First-principles data

[LAK] Heusler InMnNi2: a-axis lattice constant = 6.160 Å [measured: a = 6.067 Å (L2_1 Heusler, cubic, 293 K, X-ray diffraction)]
[DFT-LDA] SnTl2S3 [C2/m]: a-axis lattice constant = 22.200 Å, length of lattice vector b = 3.804 Å, unit cell dimension c = 7.185 Å, β angle = 92.68 deg